Computed values

At the HSE06 level, NbPd6Cu (Cmmm) (Cmmm order) shows a computed band gap of 0.00 eV. At the HSE06@PBE level, Al4Ga2P3As3 (Pm, #6) (ε_biax = -1% in the (001) plane) shows a computed smallest direct gap of 1.979 eV. At the PET-OMAD-S (machine-learned potential) level, Zr2S3Se (Pm, #6) (remark: doubtful: it includes the strain energy of another functional's geometry) shows a formation energy of -1.53 eV/atom. At the N12 level, SnPb3S4 (C2/c, #15) (uniaxially strained by -1.5% along [001]) shows a computed band gap of 0.22 eV. According to PBEsol, YLuAl2O6 (P-3m1) (+1% uniaxial strain along [1-100]) has a volume of 11.5 Å³/atom. According to r²SCAN, Mo2W2P5As3 (Cm, #8) (at a pressure of 1.5 GPa) has a density of states within about 0.4 eV of the Fermi level of 0.191 states/eV per atom. According to PBEsol, Ni15CoFe4 (P4/mmm, #123) (uniaxially strained by -1% along [110]) has a lattice constant a of 3.462 Å, a lattice constant c of 17.57 Å, a density of 9.169 g/cm³, a mean distance to the nearest neighbour of 2.436 Å, a shortest distance from Ni to its first shell of neighbours of 2.436 Å and a longest distance from Ni to its first shell of neighbours of 2.470 Å. At the r²SCAN level, SrSbS4 (P-1) (+3% biaxial strain in the (001) plane, other dimensions held) (remark: doubtful) shows a hole mass (harmonic mean over directions) of 1.655 m_e. According to PBEsol, Ti2PSb (P63/mmc, #194) has a density of states within about 0.2 eV of the Fermi level of 0.345 states/eV per atom. According to PBEsol, MnFe3PtNi (Pm) has a mean distance from the Pt site to its 12 nearest neighbours of 2.581 Å. At the r²SCAN level, InGa2As2Sb (P3m1, #156) shows a computed band gap of 0.00 eV. According to LDA, InAuSe2 (R-3m, #166) has a density of states within about 0.2 eV of the Fermi level of 0.099 states/eV per atom. Experiment gives MoO3 (Pnma) a density of 4.7 g/cm³ (given as relative density). At the r²SCAN level, MoO3 (Cc, #9) shows a lattice constant a of 9.286 Å, a lattice constant b of 5.315 Å, a density of 4.359 g/cm³ and a β of the conventional cell of 125.8 °. At the PBEsol level, TiMo2Al2 (P4/mbm) (remark: without LO-TO splitting) shows a highest zone-center phonon frequency of 502 cm-1. According to PET-OMat-S (machine-learned potential), SnGaInZnN4 (Aem2, #39) (Cm ordering, 100% unlike pairs) has a volume of 13.9 Å³/atom. Experimentally, unstrained Fe3Ge (Pm-3m) has an ordered moment of 2.2 μB (for Fe, magnetization and Mossbauer spectroscopy). According to r²SCAN, D03 Fe3Ge (ε_biax = -1% in the (110) plane) has a density of states within about 0.2 eV of the Fermi level of 0.664 states/eV per atom, a mean Fermi velocity of 4.218 10⁵ m/s, a spin polarisation near the Fermi level of -38.04 % and a largest spin moment on one atom of 2.609 μB.